monoclinic ordered Mg0.75Zn0.25WO4 in C2
functional: GAM
remark: doubtful: it includes the strain energy of another functional's geometry
ΔE_mix vs. P2/c ZnWO4 and P2/c MgWO4: 0.020 meV/atom

tetragonal CaNi4Sn2 in I4/mcm, Pt dopant on a Ni site, 1 of 16 replaced
functional: PBEsol
density of states within about 0.4 eV of the Fermi energy: 0.653 states/eV per atom

Bi2Te3 in R3m
functional: r²SCAN+D4
mean atomic volume: 35.7 Å3/atom
experiment: Bi2Te3 (R-3m): volume 33.87 Å³/atom (diffraction)

hexagonal LaPtAs in P6_3/mmc, Pb dopant on an As site, 1 of 12 replaced
functional: r²SCAN+rVV10
density of states within about 0.4 eV of the Fermi energy: 0.254 states/eV per atom

monoclinic ordered MoSe0.5Te1.5 in C2/m, sheet, 2L
functional: HSE06
calculated minimum direct energy gap: 1.493 eV

Mn2Pd7Sn3 in I4/mmm, neutral Pd vacancy (next to 8 Pd and 6 Sn), 24-atom cell, from the pure elements
functional: r²SCAN+rVV10
ΔE_f: 1.12 eV

In5N2As2Sb in Cm, neutral As vacancy (site 2 of 2), 30-atom cell
functional: LDA
density of states within about 0.4 eV of the Fermi energy: 0.156 states/eV per atom

tetragonal Mg4AuO5 in I4/m
functional: PBEsol
calculated energy gap: 0.00 eV

monoclinic ordered PtSSe0.5Te0.5 in P2/m, neutral S-on-Se antisite, pure-element reservoirs, 24-atom supercell
functional: LDA
remark: doubtful: it includes the strain energy of another functional's geometry
ΔE_f: -0.16 eV

YScIn2N4 in I4/mmm, neutral F interstitial, 32-atom cell, from the pure elements
functional: SevenNet-l3i5 (machine-learned potential)
ΔE_f: -0.89 eV

monoclinic Sr2ZnPBi in P2_1/m
functional: HISS+SOC
remark: doubtful
average electron effective mass: 0.13 m0

GdCuGe in P63/mmc, (11-20) surface, 8.4 Å film
functional: HSE06
remark: doubtful: it includes the strain energy of another functional's geometry
γ_surf: 1.53 J m⁻²

HfRhGe in P-62m, (10-10) surface, 11.3 Å film
functional: HSE06
density of states within about 0.2 eV of the Fermi energy: 0.478 states/eV per atom

monoclinic SrMg9Y2 in C2/m, Pb dopant on a Mg site (site 2 of 3), 1 of 27 replaced
functional: optB88-vdW
density of states within about 0.4 eV of the Fermi energy: 0.736 states/eV per atom

triclinic Zn2Ga2Al3 in P-1
functional: PBEsol
a: 2.897 angstrom
unit-cell edge length b: 6.340 angstrom
cell length c: 6.672 angstrom

Hf5MnRh4 in P4/mmm, (110) surface, 9.0 Å film
functional: PBEsol
calculated energy gap: 0.00 eV

orthorhombic CuSbTe in Pnma, (100) surface plane, 12.8 Å thin film
functional: r2SCAN
ionization potential (IP): 4.27 eV

orthorhombic Sc5Rh6Ga in Immm, (001) surface plane, 20.0 Å thin film
functional: HSE06
remark: doubtful: it includes the strain energy of another functional's geometry
γ_surf: 1.92 J m⁻²

Bi2InS4I in C2/m, (010) surface, 9.8 Å film
functional: HSE06
calculated minimum direct energy gap: 2.349 eV

LaPt2Ge in Pnma, (100) surface, 7.6 Å film
functional: PBEsol
electron work function: 4.63 eV

tetragonal Nb6MoRu in I4/mmm, (100) surface plane, 4.5 Å thin film
functional: HSE06
remark: doubtful: it includes the strain energy of another functional's geometry
γ_surf: 2.64 J m⁻²

orthorhombic Y2SeSTe in Imm2
functional: LDA
bulk modulus: 48 GPa

trigonal Nb10Ge7 in P-31m, (10-11) surface plane, 8.4 Å thin film
functional: r²SCAN+rVV10
density of states within about 0.2 eV of the Fermi energy: 0.503 states/eV per atom

cubic CaSiO3 perovskite in Pm-3m, Rh substituting for Ca, 1 in 8
functional: HSE06
remark: doubtful: it includes the strain energy of another functional's geometry
substitutional energy: 8.03 eV

tetragonal LuFe4Al8 in I4/mmm, neutral Fe vacancy, 26-site supercell
functional: r2SCAN
density of states within about 0.4 eV of the Fermi energy: 0.474 states/eV per atom
degree of spin polarisation around E_F: -33.68 %
cell spin magnetic moment: 12.41 μ_B
largest local spin magnetic moment μ_spin: 2.220 μ_B

Cd4Hg3S5Se2 in Cm, I substituting for Se (next to 3 Cd and 1 Hg), 1 in 6
functional: HSE06
substitutional energy: 0.78 eV

hexagonal UPd2Al3 in P6/mmm, neutral U vacancy, 36-site supercell
functional: HSE06
remark: not the ground state
density of states within about 0.4 eV of the Fermi energy: 0.388 states/eV per atom
degree of spin polarisation around E_F: 2.23 %
cell spin magnetic moment: 14.1 μ_B
largest local spin magnetic moment μ_spin: 2.528 μ_B

hexagonal CoPd in P-6m2, Al dopant on a Co site (next to 9 Co and 3 Pd), 25% Al doping
functional: v2-sregTM
density of states within about 0.4 eV of the Fermi energy: 0.877 states/eV per atom
degree of spin polarisation around E_F: -55.63 %
cell spin magnetic moment: 6.31 μ_B
largest local spin magnetic moment μ_spin: 2.087 μ_B

tetragonal Ta4PtNi in P4/mcc, (101) surface plane, 7.8 Å thin film
functional: r²SCAN+rVV10
electron work function: 4.49 eV

monoclinic ordered BaN3Br0.5Cl0.5 in Pm
functional: r2SCAN
remark: doubtful
hole effective mass m_h* harmonically averaged over directions: 5.869 m0

rhombohedral ordered InTe0.4Se0.2S0.4 in R-3m
functional: HSE03
calculated energy gap: 0.00 eV

tetragonal Ga3Al2N2P3 in I-4m2, neutral N-on-P antisite (next to 4 Al), 50-site supercell
functional: B3LYP
calculated largest eigenvalue gap in the neighborhood of the Fermi level: 1.330 eV
calculated highest occupied to lowest unoccupied eigenvalue gap: 1.330 eV